Calculated properties

| formula | space group | case | theory | remark | result | experiment |
|---|---|---|---|---|---|---|
| GaAl2P2As | Cm | neutral P vacancy (next to 2 Al and 2 Ga), 36-atom cell, from the pure elements | DFT (PBEsol) | - | energy of formation 3.63 eV | - |
| TiNb2Mn3 | P4/mmm, #123 | - | PBEsol+DMFT | - | theoretical electronic band gap 0.00 eV | - |
| V2IrCoGe2 | Pm, #6 | Ni replacing Ir (site 3 of 4), 1 of 8 replaced | r²SCAN+rVV10 | - | substitution energy 0.86 eV | - |
| Na2ZrTeO6 (11-20) surface | R-3, #148 | thickness t = 5.5 Å | HSE06 hybrid DFT | - | EA 2.87 eV | - |
| Fe5WSi4 (110) surface | P4/mmm, #123 | thickness t = 3.8 Å | DFT (PBEsol) | doubtful | net magnetic moment μ 0.43 μB per atom | - |
| ScPdCuSn (110) surface | F-43m, #216 | thickness t = 6.8 Å | HSE06 hybrid DFT | doubtful: it includes the strain energy of another functional's geometry | surface energy σ 1.29 J/m2 | - |
| K2NbSnO6 | Fm-3m, #225 | vanadium replacing Nb, 1 of 4 replaced | HSE06 hybrid DFT | - | electronic density of states near the Fermi level (within about 0.4 eV) 0.211 states/eV per atom; near-E_F spin polarization -92.71 %; total spin moment m_s of the cell 4 μB; maximum local spin moment 0.369 μB | - |
| MgSn4Se5 | C2/m | As substituting for Se (site 2 of 3), 1 in 15 | r2SCAN meta-GGA | doubtful: the cells may differ in a second way, such as a distortion that only some of them made, so their differences needn't come from the stated change | substitution energy 0.90 eV | - |
| FeCoNi3 (001) surface | Cmcm, #63 | thickness t = 3.5 Å | MEAM (force field) | - | surface energy σ 2.03 J/m2 | - |
| LiO2 | Pbca, #61 | - | HSE06 hybrid DFT | - | cell volume per atom 9.5 A^3/atom | LiO2 (Fm-3m): volume 8.59 Å³/atom (diffraction) |
| MgAl2TiO6 | R3 | S substituting for O (site 1 of 2), 1 in 24 | RS-DDH | - | theoretical max. energy gap near E_F 4.797 eV; theoretical ε(lowest unoccupied) − ε(highest occupied) 4.797 eV | - |
| CdAs2 | P4_12_12, #92 | - | HSE06 hybrid DFT | - | cell volume per atom 27.6 A^3/atom | - |
| ZrIrAs (100) surface | Imm2, #44 | thickness t = 4.1 Å | r2SCAN meta-GGA | - | WF 4.35 eV | - |
| PtAu (10-10) surface | P6_3/mmc, #194 | thickness t = 14.5 Å | r²SCAN+SOC | - | WF 5.49 eV | - |
| Hf3Zr2C2N3 (110) surface | I4mm, #107 | thickness t = 4.6 Å | HSE06 hybrid DFT | doubtful: it includes the strain energy of another functional's geometry | surface energy σ 1.80 J/m2 | - |
| AlB2-type YB2 | P6/mmm | Bi substituting for Y, 1 in 8 | HSE06 hybrid DFT | - | electronic density of states near the Fermi level (within about 0.4 eV) 0.245 states/eV per atom | - |
| β-BiNbO4 | - | Sb replacing Bi (6-fold site), 1 of 4 replaced | HSE06 hybrid DFT | - | theoretical max. energy gap near E_F 3.767 eV; theoretical ε(lowest unoccupied) − ε(highest occupied) 3.767 eV | undoped BiNbO4 (P-1): band gap 3.36 eV (powder, diffuse reflectance) |
| LuSeO3F | P2_1/m, #11 | - | r2SCAN meta-GGA | - | cell volume per atom 16.0 A^3/atom | - |
| ordered RbAuSe0.5Te0.5 (010) surface | Amm2, #38 | thickness t = 10.5 Å | DFT-LDA | doubtful: the cells may differ in a second way, such as a distortion that only some of them made, so their differences needn't come from the stated change | ionization potential (IP) 4.26 eV | - |
| Rh5Ge3 (100) surface | Pbam, #55 | thickness t = 13.5 Å | HSE06 hybrid DFT | - | theoretical electronic band gap 0.00 eV | bulk Rh5Ge3 (Pbam): band gap 0 eV (a metal, no gap) |
| In2Ga3Al2Sb7 | Imm2, #44 | neutral Al-on-Sb antisite (site 5 of 7), relative to the pure elements, supercell of 28 atoms | DFT (PBEsol) | doubtful | energy of formation 1.51 eV | - |
| ordered CaGe0.5Si0.5N2 | I-4, #82 | - | mBJ | - | theoretical max. energy gap near E_F 5.059 eV; theoretical ε(lowest unoccupied) − ε(highest occupied) 5.059 eV | - |
| Mn2Ag13Bi6O18 | R3m | far pair | r2SCAN meta-GGA | - | electronic density of states near the Fermi level (within about 0.4 eV) 0.049 states/eV per atom; near-E_F spin polarization 26.86 %; total spin moment m_s of the cell 7 μB; maximum local spin moment 4.245 μB | - |
| ordered Ga0.5Al0.5As | P3m1, #156 | neutral Al vacancy (site 3 of 3), relative to the pure elements, supercell of 36 atoms | LAK | doubtful: it includes the strain energy of another functional's geometry | energy of formation 4.38 eV | - |